Computed values

## strontium cerium nitride SrCeN₂ (space group R3̄m), start: r²SCAN
G₀W₀@r2SCAN results
least direct gap by G0W0 from r2SCAN: 1.60 eV
excess of the least direct gap over the band gap by G0W0 from r2SCAN: 0.00 eV

## LaCu5Sn (space group Pnma), (103) surface
r2SCAN meta-GGA results
surface energy: 1.3 J/m²

## mercury cadmium telluride HgCd₄Te₅ (space group R3m)
HSE06+D3 results
calculated least direct gap: 1.13 eV
calculated band gap with spin-orbit coupling: 0.82 eV
density: 6.38 g/cm³
energy above competing phases: 2 meV/atom
observed: HgCd4Te5 (alloy, F-43m): band gap 1.05 eV (300 K, optical transmission)

## TlHgAs3S6 (space group P21/c)
r2SCAN+rVV10 results
density: 4.99 g/cm³
energy above competing phases: 0 meV/atom
cohesive energy: 3.04 eV/atom
observed: density 5.036 g/cm³ (simonite, calculated from the unit cell, X-ray)

## indium tin oxide In₂SnO₅ (space group Pnma)
derived from HSE06, and from the study of doping limits (r2SCAN, against HSE06's band edges) results
span between the two doping limits: 1.49 eV

## lithium titanium nitride LiTi₄N₅ (space group I4/m), (310) surface plane, slab: large
RPBE results
adsorption energy of O by RPBE: -0.04 eV

## intermetallic La₄Pb₂Bi (space group I4̄2d)
r2SCAN+rVV10 results
remark: the magnetic order is undecided
net magnetic moment: 0.1 μB per atom

## intermetallic La₃Ni₄Ga₇ (space group C2/m), (512̄) surface plane, spin-restricted
r2SCAN+rVV10 results
surface energy: 1.2 J/m²

## intermetallic SmPdGa (space group Pnma)
r2SCAN meta-GGA results
formation energy: -0.9 eV per atom

## As4 Nd2 O9 (space group P1̄)
r2SCAN meta-GGA results
remark: 4f moments left out
net magnetic moment: 0.0 μB per atom

## Hg2ZnS3 (space group Cmc21)
r2SCAN+rVV10 results
density: 6.70 g/cm³
energy above competing phases: 32 meV/atom
cohesive energy: 2.52 eV/atom

## bismuth copper telluride BiCuTe₂ (space group P3m1)
HSE06 with spin-orbit coupling results
calculated band gap: 0.0 eV

## iron beryllium boride Fe₂Be₃B (space group P6₃/mmc)
r2SCAN meta-GGA results
formation energy: -0.2 eV per atom

## B2 YIn (space group Pm-3m)
r2SCAN+rVV10 results
bulk modulus: 64 GPa

## intermetallic LiMgPtAl (space group P4/nmm), elements: metals
r2SCAN meta-GGA results
energy of the cheapest swap of two unlike atoms: 0.17 eV

## strontium calcium tungsten nitride SrCa₂WN₄ (space group Pbca)
r2SCAN meta-GGA results
shear modulus: 40 GPa
Young's modulus: 103 GPa